Simulation summary

SrCaNi₂B₂N₂ (space group P2₁/m, monoclinic) by r2SCAN+rVV10 -> mass per unit volume 4.98 g/cm^3, energy above the lowest-energy combination of other phases 19 meV per atom, cohesive energy (E_coh) 5.45 eV/atom, density of states at the Fermi energy 0.12 per eV per atom
LaPd6Ga4 (space group P-6m2) by r²SCAN -> E_form -0.79 eV/atom
Si₃C₂N₆ (space group R3̄c, rhombohedral) by HSE -> computed energy band gap 2.99 eV
ZrMnGe (space group I4/mmm, tetragonal) by r²SCAN -> average formation energy E_f for a vacancy set 2.20 eV
MgBeAl₂Si₂N₆ (space group Cm, monoclinic) by r²SCAN -> magnetic moment per atom 0.00 μB per atom
Nd(NH₂SO₃)₃·2H₂O (space group P1̄, triclinic) by HSE (remark: 4f levels left out) -> computed energy band gap 7.43 eV
Zn₄GaAlAs₂Se₄ (space group C2, monoclinic) by G0W0@r2SCAN (with r2SCAN's spin-orbit coupling added) -> computed Eg^dir (G0W0+SOC) 2.38 eV, computed Eg,dir − Eg (G0W0+SOC) 0.00 eV
Mg6CdMnGa8Al8O32 (space group P1) by HSE -> computed energy band gap 2.89 eV
Zr26Pd27Sn27 (space group F-43m), neutral Sn vacancy, Sn-rich by r²SCAN -> defect formation enthalpy ΔHf 3.38 eV
BaCu₃GeO (space group I4/mmm, tetragonal) by r2SCAN+rVV10 -> bulk modulus B0 98 GPa
Sr₂Ir₃Ga (space group R3̄m, rhombohedral) by r²SCAN -> magnetic moment per atom 0.00 μB per atom
W₂Sb₄O₁₃ (space group P1, triclinic) by r2SCANh -> computed energy band gap 2.54 eV
K5H(CN2)2 (space group P4/ncc) by HSE -> computed Eg^dir 5.28 eV
LaYO3 (space group R-3), site: La1 by PBEsol ΔSCF, scaled to measurement -> estimated energy of the first Ce³⁺ 4f–5d absorption band 2.10 eV
La2O3 (space group R-3c), (0001) surface by r2SCAN+rVV10 -> surface formation energy 1.20 J/m2
CsRb3Cd4Cl12 (space group Pm), (101) surface by r2SCAN+rVV10 -> surface formation energy 0.33 J/m2
tetragonal LaVO4 (space group I41/amd), F on O's site by the study of a defect in HSE06 (with r2SCAN's lattice and size correction) -> EC − ED of the dopant (HSE06) 1.49 eV, HSE06 ionization energy of the deepest defect level, measured from the nearer band edge 1.49 eV
Zr₇Sb₂N₆ (space group P3̄m1, trigonal) by r²SCAN -> average volume per atom 15.2 Å³/atom
Ni₂RhAu₂Zn₃Ga (space group I4mm, tetragonal) by r²SCAN -> E_form -0.32 eV/atom
Mg3Mo7O24 (space group R3), (11-20) surface, on: anion by r2SCAN+U -> energy of adsorption Ead of H bound to an anion -1.53 eV
TaS₂Br₂ (space group C2/m, monoclinic) by r²SCAN -> computed energy band gap 1.74 eV
Ag2Au4In3Ga3O12 (space group C2/m) by HSE -> average volume per atom 13.4 Å³/atom
Cu₂Mg₁₃O₁₆ (space group C2/m, monoclinic) by r2SCAN+U+rVV10 -> mass per unit volume 3.92 g/cm^3, energy above the lowest-energy combination of other phases 64 meV per atom
PbHf3N2 (space group P63/mmc) by r²SCAN -> average volume per atom 15.3 Å³/atom